Simulation summary

Within r2SCAN, orthorhombic YSc2Te (yttrium scandium telluride) in Pnma (remark: the magnetic order is undecided) is found to have a magnetic moment per atom of 0.05 Bohr magnetons per atom. The (150) facet of orthorhombic LaMnSi2 (lanthanum manganese silicide) in Cmcm was studied in r2SCAN, where its E_ads(H) from r2SCAN equals -0.28 eV, its E_ads(N) from r2SCAN equals -0.70 eV and its E_ads(H) − E_ads(N) (r2SCAN) equals 0.42 eV. monoclinic In7CrV8O32 (indium chromium vanadium oxide) in C2/m was studied in r2SCAN, where its density ρ equals 4.62 g/cm^3, its energy above the lowest-energy combination of other phases equals 4 meV per atom and its cohesion energy equals 5.40 eV per atom. In experiments on TaB2 (P6/mmm), the shear modulus is 228 GPa (powder) and the Young's modulus is 550 GPa. Within r2SCAN, AlB2-type TaB2 in P6/mmm is found to have a modulus of elasticity in shear of 210 GPa and a Young's modulus E of 516 GPa. Within r2SCAN, stannite-type Cu2FeGeSe4 is found to have a modulus of elasticity in shear of 28 GPa and a Young's modulus E of 73 GPa. Within r2SCAN+rVV10, the (001) surface of AgCuSnTe3 in P21/m is found to have a γ_surf of 0.29 J m⁻². trigonal GaSiSe3 in P-31m was studied in r2SCAN+rVV10, where its compression modulus equals 36 GPa. orthorhombic Sc2Ge (scandium germanide) in Pnma was studied in r2SCAN, where its modulus of elasticity in shear equals 43 GPa and its Young's modulus E equals 107 GPa. tetragonal BiGa2S4 (bismuth gallium sulfide) in P4/nnc was studied in r2SCANh, where its calculated band gap E_g equals 3.39 eV. tetragonal CaYPt4Si4 (calcium yttrium platinum silicide) in P4mm was studied in RPBE, where its energy of hydrogen adsorption with the revised Perdew–Burke–Ernzerhof (RPBE) functional equals -0.29 eV. monoclinic Ca7AlIr16O48 (calcium aluminum iridium oxide) in Cm was studied in r2SCAN, where its compression modulus equals 104 GPa. Within HSE06, orthorhombic In2AlN3 (indium aluminum nitride) in Cmc21 is found to have a calculated direct gap E_g^dir of 2.10 eV and a calculated band gap including spin-orbit coupling of 2.10 eV.